## M-type lutetium tantalate
hybrid DFT (HSE06) results
theoretical widest gap near the Fermi level: 5.747 eV
theoretical gap between filled and empty levels: 5.747 eV

## CaK₂O₄Sn [P2/m]
TASK results
theoretical widest gap near the Fermi level: 3.974 eV
theoretical gap between filled and empty levels: 3.974 eV

## copper aluminum ditelluride (CuAlTe₂) [I4̄2d], Al-site Pb, 1/8 substitution
DFT (PBEsol) results
theoretical widest gap near the Fermi level: 0.454 eV
theoretical gap between filled and empty levels: 0.000 eV
measured: undoped CuAlTe2 (I-42d): band gap = 2.06 eV

## ordered Sn₀.₃₇₅Si₀.₆₂₅ [I4̄2m], Sn-site C (site 1 of 2), 1/15 substitution
RS-DDH results
theoretical widest gap near the Fermi level: 0.892 eV
theoretical gap between filled and empty levels: 0.892 eV

## cesium chromium triiodide (CsCrI₃) [Pbcn]
HSEsol results
remark: doubtful
theoretical widest gap near the Fermi level: 1.254 eV
theoretical gap between filled and empty levels: 1.254 eV

## BO₇PZn₃ [Cm]
r2SCAN+rVV10 results
theoretical widest gap near the Fermi level: 3.930 eV
theoretical gap between filled and empty levels: 3.930 eV

## silver copper sulfide (AgCuS) [Cmcm], Cu-site Mg, 12.5% Mg doping
hybrid DFT (HSE06) results
theoretical widest gap near the Fermi level: 0.872 eV
theoretical gap between filled and empty levels: 0.000 eV
measured: undoped AgCuS (room-temperature orthorhombic (beta), Cmc21): band gap = 0.9 eV (optical diffuse reflectance)

## rhenium ditelluride (ReTe₂), neutral Te monovacancy (site 1 of 4) in a sheet, 36-site supercell
HISS results
theoretical widest gap near the Fermi level: 1.024 eV
theoretical gap between filled and empty levels: 1.024 eV

## ScIn2Al2N5 [Imm2], Pb substituting for Al, 1 in 10
TASK results
theoretical widest gap near the Fermi level: 1.946 eV
theoretical gap between filled and empty levels: 0.000 eV

## CuAu-ordered copper aluminum diselenide, Cu-site Pb, 1/8 substitution
HSE06+D3(BJ) results
theoretical widest gap near the Fermi level: 1.512 eV
theoretical gap between filled and empty levels: 0.000 eV
measured: undoped CuAlSe2 (I-42d): band gap = 2.5 eV (optical absorption and thermoreflectance)

## ordered In₀.₃₇₅Ga₀.₂₅Al₀.₃₇₅As [P222], neutral In monovacancy (site 2 of 3), 32-site supercell
optB88-vdW results
theoretical widest gap near the Fermi level: 0.488 eV
theoretical gap between filled and empty levels: 0.000 eV

## K2MnCl4Br2 [I4/mmm], In substituting for Mn, 1 in 4
DD-RSH-CAM results
remark: doubtful
theoretical widest gap near the Fermi level: 2.919 eV

## BaCrF₆In [P3m1], In-site Hg, 1/6 substitution
r2SCAN+rVV10 results
theoretical widest gap near the Fermi level: 2.348 eV
theoretical gap between filled and empty levels: 0.384 eV

## Cl₆KMnSb [P312]
RS-DDH results
theoretical widest gap near the Fermi level: 5.234 eV
theoretical gap between filled and empty levels: 5.234 eV
largest spin moment on one atom: 4.582 μB

## Mg2ScSbO6 [R3], neutral Sc vacancy, 40-atom cell
hybrid DFT (HSE06) results
theoretical widest gap near the Fermi level: 2.916 eV
theoretical gap between filled and empty levels: 1.859 eV
net spin moment of the cell: 3 μB
largest spin moment on one atom: 0.733 μB

## ordered Y₃Sc₀.₅In₀.₅N₄ [P2/m], Y-site Zr (site 1 of 4), 1/12 substitution
DFT (r2SCAN) results
theoretical widest gap near the Fermi level: 0.839 eV
theoretical gap between filled and empty levels: 0.000 eV